Simulation summary

compound & symmetry & case & method & remark & calculated band gap [eV] & expt. \\
\hline
Mo2SeTe3 & - & sheet & hybrid DFT (HSE06) & - & 1.8 & - \\
TaNb₂VO₁₀ & Pm & - & DFT (PBE) & - & 1.6 & - \\
Ba3SnTi2O9 & Cmm2 & - & PBE0 & - & 4.8 & - \\
ZrTiO4 & P-4m2 & at 2 GPa & PBE0 & - & 4.6 & ZrTiO4 (alloy, Pbcn) at ambient pressure: band gap = 3.65 eV (diffuse reflectance at room temperature) \\
gallium selenide & - & atomically thin sheet & GLLB-SC & - & 2.9 & - \\
cobalt triantimonide skutterudite & - & - & DFT (r2SCAN) & - & 0.5 & band gap = 0.04 eV (skutterudite, p-type, low-temperature quantum oscillations, Shubnikov-de Haas) \\
Ca6PSbCl6 & P4/mmm & - & HSE06@PBE & - & 2.8 & - \\
ZnAl6SiN8 & Pm & +0.75% biaxial strain in the (010) plane & HSE06@PBE & - & 4.8 & - \\
BiSbTe₃ & - & atomically thin sheet & DFT (PBEsol) & - & 0.7 & - \\
SnSiO₄ & P2₁ & +1.5% axial strain along [001] at fixed cross-section & HSE06@PBE & - & 4.9 & - \\
wurtzite aluminum phosphide & - & +3% axial strain along [1-100] at fixed cross-section & PBE+D4 & - & 1.8 & unstrained AlP (F-43m): band gap = 2.42 eV (298 K) \\
MoSSe & P-6m2 & -2.4% axial strain along [1-100] at fixed cross-section & GW (G₀W₀@PBEsol) & - & 1.1 & MoSSe (Janus 1H monolayer, P3m1): optical gap = 1.75 eV (monolayer, 77 K, photoluminescence) \\
CTiO₄ & Cmmm & - & WC & - & 0.0 & - \\
WMoS₂Se₂ & Pm & under biaxial strain of +3% in the (001) plane, other dimensions fixed & DFT-LDA & - & 0.6 & WMoS2Se2 (alloy, P63/mmc): optical gap = 1.74 eV (nanostructure, UV-Vis absorbance) \\
TiMoN2 & P-3m1 & - & DFT (PBE) & - & 0.0 & - \\
B-alpha cesium tin iodide & - & - & r2SCAN+SOC & doubtful: the gap is so narrow that the bands may be crossed or inverted & 0.1 & - \\
Hf₂Ge₃O₁₀ & C2/m & - & HSE06@PBE & - & 3.2 & - \\
AlB₅As₆ & Amm2 & - & HSE06@PBE & - & 0.8 & - \\
Cd₅HgTe₆ & P3m1 & - & DFT (PBE) & - & 0.4 & - \\
TaNb₂P₃ & I4/mmm & at 8 GPa & DFT (PBE) & - & 0.0 & - \\
InGaO₃ & R32 & - & HSE06@PBE & - & 3.2 & InGaO3 (β-Ga2O3 type, C2/m): band gap = 3.3 eV (approximate) \\
Pb2TiHfO6 & P4mm & - & DFT (PBE) & - & 1.7 & - \\
Ga3AlN4 & Pm & -0.75% biaxial strain in the (001) plane & PBE+D3(BJ) & - & 2.3 & Ga3AlN4 (alloy, P63mc): band gap = 3.95 eV (film, 106 nm, 300 K, spectroscopic ellipsometry) \\
Si9Ge3N16 & P1 & -0.5% biaxial strain in the (100) plane & HSE06@PBE & - & 5.4 & - \\
ZrTaSiGe & Pmm2 & -1% biaxial strain in the (010) plane & DFT (PBE) & - & 0.0 & - \\
AlScN₂ & P4/mmm & - & DFT (PBEsol) & - & 0.6 & - \\
InGaP2 & Pmn21 & -1.5% biaxial strain in the (001) plane & HSE06@PBE & - & 1.6 & unstrained InGaP2 (phase not stated): band gap = 1.8 eV \\
Ba₂LaTaO₆ & R-3 & (0001)-plane biaxial strain: +1.5% & HSE06@PBE & - & 5.2 & - \\
PtAgCu₂ & C2/m & - & RPBE & - & 0.0 & - \\
NbSi₂C₃ & I-4m2 & uniaxial strain ε = -3% along [001] & LAK & - & 0.0 & - \\
NbAlMo & P3m1 & - & revPBE & - & 0.0 & - \\
rutile hafnia & P4₂/mnm & - & HSE06@PBE & - & 5.8 & HfO2 (monoclinic, P21/c): band gap = 6.0 eV (approximate) \\